DFT results

Compound; Space group; Theory; Remark; Result; observed
NdAlO3; R-3c; r2SCANh; -; optical permittivity ε_opt 4.08; -
HgSO4; Pmn21; optB86b-vdW; -; computed minimum direct energy gap 1.80 eV; -
hexagonal WC; P-6m2; r2SCAN+D4; -; "isotropic modulus of rigidity 301 GPa; isotropic Young's modulus 725 GPa; isotropic Poisson ratio ν 0.205; C11 747 GPa; C12 246 GPa; C13 177 GPa"; shear modulus = 282 GPa (hexagonal), Young's modulus = 700 GPa (approximate), Poisson's ratio = 0.22 (298 K), C11 = 720 GPa (single crystal), C12 = 254 GPa (single crystal, ultrasonic pulse-echo), C13 = 267 GPa (single crystal)
Ba2GdInSe5; Cmc21; hybrid DFT (HSE06); -; computed band gap Eg 2.1 eV; band gap = 2.24 eV (diffuse reflectance)
Pd2ZrIn; Fm-3m; B3LYP; -; formation energy from the elements -0.8 eV/atom; -
Eu; Im-3m; optB86b-vdW; in its own antiferromagnetic order; total magnetic moment per atom 0.0 μB/atom; -
B2 ScAg; -; PET-OMat (a learned potential that was trained on PBE), at its own relaxed structure and not DFT's; -; cell volume per atom 20 Å3/atom; volume = 19.86 Å³/atom (diffraction)
CoSb3 skutterudite; -; r2SCAN+D4; -; cell volume per atom 23 Å3/atom; volume = 23.05 Å³/atom (diffraction)